First-principles data

formula  symmetry  case  theory  remark  result  measured
2H-silicon  -  -0.75% biaxial strain parallel to (0001)  LDA  without LO-TO splitting  highest-frequency Γ mode without LO–TO splitting 515 cm-1  unstrained Si (4-layer polytype, P63/mmc): highest zone-centre phonon 516 cm⁻¹ (powder, Raman at room temperature)
CsAcSe2  P6_3/mmc, #194  -  PBE0  -  calculated energy gap 4.00 eV  -
BaAs2P  C2/m, #12  -  LDA  -  enthalpy of formation -0.65 eV atom⁻¹  -
Ba3SiSe3SO  Cm, #8  -  r2SCAN+D3(BJ)-ATM  -  enthalpy of formation -2.11 eV atom⁻¹  -
Sn2Ge3Se6  C2, #5  -  GGA-PBEsol  without LO-TO splitting  highest-frequency Γ mode without LO–TO splitting 188 cm-1  -
Ca2AuAs  Fm-3m  on the lattice of Ca2AuSb  vdW-DF3-opt2  -  calculated minimum direct band gap 0.176 eV  -
NiSi2 (nickel disilicide)  Fm-3m, #225  sheared by +2.25% between the [110] and [001] axes  r²SCAN  -  average DOS within approximately ±0.2 eV of the Fermi level 0.275 states/eV per atom; mean Fermi velocity ⟨v_F⟩ 6.523 10⁵ m/s; strain-induced change in total energy 2.136 meV atom⁻¹; τ 2.275 GPa  -
TaRu2Pt  C2/m, #12  -  r²SCAN  -  average DOS within approximately ±0.4 eV of the Fermi level 0.682 states/eV per atom; maximum phonon frequency at Γ (simulation cell) 237.5 cm-1  -
GeSi11  P3m1, #156  -  GGA-PBEsol  -  elastic stiffness constant C33 207.1 GPa; elastic stiffness constant C44 46.81 GPa; polycrystalline Poisson's ratio ν (Hill average) 0.233; empirical-model Hv 8.989 GPa; polycrystalline longitudinal elastic wave velocity v_l 8.094 km/s; shear sound speed (polycrystalline) 4.775 km/s  -
Ti2Rh  I4/mmm  -3.6% biaxial strain in the (001) plane  HSE  -  V/N 14.6 Å³/atom  -
NaBiS2 (sodium bismuth sulfide)  R-3m, #166  cell parameters taken from CuBiS2  SCAN+rVV10  -  calculated energy gap 0.80 eV  NaBiS2 (alloy, Fm-3m): band gap 1.4 eV (nanostructure, optical absorption)
M'-yttrium tantalate  -  -  HSEsol+SOC  -  calculated energy gap 5.68 eV  optical gap 5.1 eV (at an unstated temperature, from absorption and luminescence, on a powder)